DFT results

DFT (PBEsol) run on BiSb [P4/mmm], started as Pm finished: mean atomic volume = 31.3 Å3/atom
SevenNet-0 (machine-learned potential) run on PdFeZn2 [P4/mmm, No. 123] (remark: doubtful: it relaxed to a cell whose proportions differ from the given one's by over 8%) finished: bulk modulus B_0 = 130 GPa
DFT (LDA) run on ReSnS2Te2 [P-6m2, No. 187] finished: net spin moment = 0.00 μ_B/atom
LDA+U run on rhodochrosite (MnCO3) [R-3c], -0.5% biaxial strain in the (10-10) plane finished: computed E_g = 3.46 eV
DFT (r2SCAN) run on PdNiGeSi [Pm, No. 6], biaxially strained by +4.5% in the (001) plane finished: density of electronic states g(E) within roughly 0.2 eV on either side of the Fermi level = 0.248 states/eV per atom
DFT (r2SCAN) run on ScInAlN3 [Imm2], -1.5% uniaxial strain along [001] finished: computed smallest valence-to-conduction band gap at the same k-point = 2.767 eV
PET-OMat-S+D3(BJ) (machine-learned potential) run on cubic AlAs, +1.5% (001) biaxial strain, out-of-plane dimension fixed finished: strain energy E_s = 5.060 meV/atom, avg. in-plane stress (+ = tension) = 2.309 GPa
PBE+D3(BJ) run on orthorhombic WTe2, +2% uniaxial deformation along [010] finished: longest W–X distance (X = first-shell neighbor) = 2.870 angstrom, ⟨ε_⊥⟩ = -0.731 %
DFT (PBEsol) run on Ga3NPAs [Cm, No. 8], biaxially strained by -2% in the (001) plane finished: computed E_g = 0.00 eV
SCAN run on CaNbAsO6 [P312, No. 149] finished: computed E_g = 2.68 eV
GLLB-SC run on GeC [P3m1, No. 156], biaxially strained by -1.5% in the (0001) plane finished: computed E_g = 2.90 eV
DFT (PBEsol) run on Pb7SeTe6 [C2/m], +0.8% biaxial strain in the (001) plane finished: mean atomic volume = 33.0 Å3/atom
SevenNet-0 (machine-learned potential) run on t-HfO2, biaxially strained by +3% in the (001) plane finished: mean atomic volume = 11.8 Å3/atom [measured: unstrained HfO2 (P21/c): volume = 11.53 Å³/atom (diffraction)]
PET-OMat-S (machine-learned potential) run on stannite-type Cu2ZnGeTe4, +2% (100) biaxial strain, out-of-plane dimension fixed finished: strain energy E_s = 6.857 meV/atom, avg. in-plane stress (+ = tension) = 1.873 GPa
DFT (PBEsol) run on CuAu-I ordered In0.5Ga0.5As, +1% uniaxial deformation along [110] finished: min. optical phonon freq. at Γ (imag. as negative) = 57.89 cm⁻¹
DFT (PBEsol) run on NiAs-type NiBi [P63/mmc, No. 194] finished: mean atomic volume = 18.9 Å3/atom
DFT (PBE) run on TiNbSi2 [Pmmm, No. 47] finished: min. optical phonon freq. at Γ (imag. as negative) = -74.00 cm⁻¹
PET-MAD-S 1.6 (machine-learned potential) run on Mg3Al2N4 [C2/c, No. 15], -2.25% (010) biaxial strain, out-of-plane dimension fixed finished: strain energy E_s = 9.360 meV/atom, avg. in-plane stress (+ = tension) = -6.405 GPa
DFT (LDA) run on In3AsSb2 [I4/mmm, No. 139], -4.5% (001) biaxial strain, out-of-plane dimension fixed (remark: doubtful: the k-mesh, or the interpolation on it, may be too coarse) finished: density of electronic states g(E) within roughly 0.2 eV on either side of the Fermi level = 0.537 states/eV per atom
HSE06@PBE run on Sn2BiTaO6 [Fm-3m, No. 225] finished: computed smallest valence-to-conduction band gap at the same k-point = 1.754 eV
DFT (r2SCAN) run on MnS [P63/mmc, No. 194] (remark: not the ground state; doubtful) finished: mean atomic volume = 18.0 Å3/atom [measured: MnS (F-43m): volume = 21.95 Å³/atom (diffraction)]
DFT (r2SCAN) run on ordered Hf0.5Ti0.5SSe, atomically thin sheet, uniaxial strain ε_xx = +2.4%, x ∥ shortest lattice vector finished: computed smallest valence-to-conduction band gap at the same k-point = 0.434 eV
DFT (PBEsol) run on HfZr3O8 [P-4m2] finished: enthalpy of formation = -3.57 eV atom⁻¹
MS2 run on SrFeCO2 [P4/mmm, No. 123], spin-restricted finished: computed E_g = 0.00 eV
DFT (PBE) run on ZrTiSi2 [Pmn21], -0.8% biaxial strain in the (001) plane finished: unit-cell parameter a = 3.698 angstrom, unit cell dimension b = 6.717 angstrom, lattice parameter c = 5.204 angstrom, density = 5.016 g/cc, average nearest-neighbor distance = 2.535 angstrom, shortest Zr–X distance (X in the first shell) = 2.706 angstrom
DFT (r2SCAN) run on ordered Zr0.25Ti0.75Si0.5Ge0.5 [Pm, No. 6] finished: shortest Si–X distance (X in the first shell) = 2.403 angstrom, longest Si–X distance (X = first-shell neighbor) = 2.827 angstrom
r²SCAN+rVV10 run on MgRuO3 [Pnma] (remark: doubtful: it includes the strain energy of another functional's geometry) finished: enthalpy of formation = -1.90 eV atom⁻¹
rVV10 run on MoPtS4 [P-6m2, No. 187] finished: mean atomic volume = 19.3 Å3/atom
PBE+U run on Cr3AsO7 [R3m, No. 160] finished: computed band gap on the k-point mesh, which may exceed the true gap (0 if below 0.1 eV) = 0.95 eV
MACE-MPA-0 (machine-learned potential) run on SrSnHf2O6 [Pmm2, No. 25] (remark: without LO-TO splitting) finished: ω_max(Γ) = 768 cm⁻¹
MACE-MPA-0 (machine-learned potential) run on InGaSeTe [Ima2] finished: mean atomic volume = 29.5 Å3/atom
DFT (PBE) run on FePd6Au [P4/mmm, No. 123], +1.5% (110) biaxial strain, out-of-plane dimension fixed finished: average nearest-neighbor distance = 2.756 angstrom, shortest Pd–X distance (X in the first shell) = 2.744 angstrom, longest Pd–X distance (X = first-shell neighbor) = 2.886 angstrom